Calculated properties

Ag2CdGeSeS3 (space group Cm) was studied in r²SCAN, where its density equals 5.028 g/cm³, its mean distance to the nearest neighbour equals 2.368 Å, its lattice constant a equals 8.085 Å, its lattice constant b equals 7.960 Å, its lattice constant c equals 7.131 Å and its β of the conventional cell equals 124.0 °.
CrVO4-type InPO4 was studied in r²SCAN, where its density equals 4.774 g/cm³, its mean distance to the nearest neighbour equals 1.624 Å, its lattice constant a equals 5.334 Å, its lattice constant b equals 8.025 Å, its lattice constant c equals 6.818 Å and its mean distance from the P site to its 4 nearest neighbours equals 1.538 Å. In experiments on it, the density is 4.91 g/cm³ (orthorhombic, calculated from lattice parameters) and a = 5.308, b = 7.851, c = 6.767 Å (diffraction, on the paper's own axes).
trigonal BaSi2 (space group P-3m1, #164) was studied in GGA-PBEsol, where its resistivity times mean free path, ρλ (in the basal plane) equals 18.51 10⁻¹⁶ Ω m² and its resistivity times mean free path, ρλ (along c) equals 25.22 10⁻¹⁶ Ω m².
Within LDA, monoclinic Cd2Sn2AsBiSb2 (space group C2, #5) is found to have an energy of formation of 0.0 eV/atom.
tetragonal intermetallic Zr2AgCd (space group P4/mmm, #123) was studied in rev-vdW-DF2 (remark: without LO-TO splitting), where its top optical phonon equals 173 cm-1.
Within HSE06, monoclinic BiNbO4 (bismuth niobium oxide) (space group P2/c, #13) is found to have a theoretical smallest direct gap of 3.345 eV. Experimentally, BiNbO4 (P-1) has an optical gap of 3.36 eV (at an unstated temperature, by diffuse reflectance, on a polycrystal).
Within PET-MAD-S 1.6 (machine-learned potential), trigonal Zn2Cd4SeTe5 (space group P3m1, #156) is found to have a shear modulus (Hill average) of 15.34 GPa, a Young's modulus (Hill average) of 40.98 GPa, an elastic constant C11 of 66.03 GPa, an elastic constant C12 of 29.23 GPa, an elastic constant C13 of 27.15 GPa and an elastic constant C33 of 76.43 GPa.
Within r²SCAN, monoclinic Sr6S5Te (space group C2/m, #12) is found to have a theoretical band gap of 2.6 eV.
Within PET-OMAD-S (machine-learned potential), Cd5MgS4Se2 (space group P-3m1) (remark: without LO-TO splitting) is found to have a top optical phonon of 300 cm-1.
trigonal MgHfN2 (magnesium hafnium nitride) (space group P3m1, #156) was studied in r2SCAN+rVV10, where its energy of formation equals -1.6 eV/atom.
Within r²SCAN, monoclinic Cu2NiSiO4 (space group P2/m, #10) (-1.6% [001] uniaxial strain) is found to have a volume of 10 Å³/atom.
Within HSE06, orthorhombic Ca2HgF6 (calcium mercury fluoride) (space group Immm, #71) ((001)-plane biaxial strain: -2.4%) is found to have a theoretical smallest direct gap of 4.984 eV.
In2Ga3P4Sb (space group R3m) (+1.6% biaxial strain in the (0001) plane) was studied in r²SCAN, where its volume equals 25 Å³/atom.
Within GGA-PBEsol, monoclinic Cu2ZnSnSeTe3 (space group Cm, #8) ((001)-plane biaxial strain: +3%) (remark: without LO-TO splitting) is found to have a top optical phonon of 193 cm-1.
Within HSE06, orthorhombic GaAl3P2As2 (space group Pmm2, #25) is found to have a theoretical band gap of 2.1 eV.
Within optB88-vdW, InAsS3 (space group Cmc21) is found to have a theoretical band gap of 1.0 eV.